Simulation summary

crystal & space group & system & functional & remark & result & measured \\
\hline
InGaS$_{3}$ (indium gallium sulfide) & P6$_{1}$, No. 169 & under an applied pressure of 1.5 GPa & HSE & - & calculated band gap E$_{g}$ 3.3 eV & InGaS3 (P61) at ambient pressure: band gap = 2.73 eV (imaging spectroscopic ellipsometry) \\
Fe$_{3}$Ni intermetallic & Cmmm, No. 65 & - & vdW-DF-cx & - & DOS near E$_{F}$ (about ±0.2 eV) 1.103 states/eV per atom; avg. Fermi velocity v$_{F}$ 2.794 10⁵ m/s; spin polarization around the Fermi energy -9.63 %; largest atomic spin magnetic moment 2.423 μ_B; energy per atom referenced to the R$\bar{3}$m structure -8.13 meV/atom & - \\
SrPb$_{2}$ intermetallic & P2$_{1}$/m, No. 11 & keeping the SrSb$_{2}$ lattice & GGA-PBEsol & - & mean nearest-neighbour (NN) spacing 3.222 angstrom; average nearest-neighbor distance at the 2-coordinate Pb site 3.198 angstrom & - \\
Zn$_{2}$GaSn intermetallic & Pmma, No. 51 & - & optB88-vdW & doubtful: it includes the strain energy of another functional's geometry & ΔH$_{f}$ 0.2 eV atom⁻¹ & - \\
NaLiSe (sodium lithium selenide) & Cmme, No. 67 & - & GGA-PBEsol & - & m$_{e}$* 0.27 m_0 & - \\
Cu$_{2}$GaMnSe$_{4}$ (copper gallium manganese selenide) & Ama2, No. 40 & - & GGA-PBEsol & not the ground state & ρ 5.494 g/cm^3; mean nearest-neighbour (NN) spacing 2.383 angstrom; unit-cell edge length a 7.824 angstrom; lattice parameter b 7.805 angstrom; c-axis length 11.24 angstrom & - \\
B2 TiPd & - & under an applied pressure of 7.5 GPa & DFT-LDA & - & volume per atom 14 A^3/atom & TiPd (Pm-3m) at ambient pressure: volume = 16.08 Å³/atom (diffraction) \\
Mg8Ag6AlIn & I4/mmm & - & PET-OMAD-S (machine-learned potential) & - & ΔH$_{f}$ -0.2 eV atom⁻¹ & - \\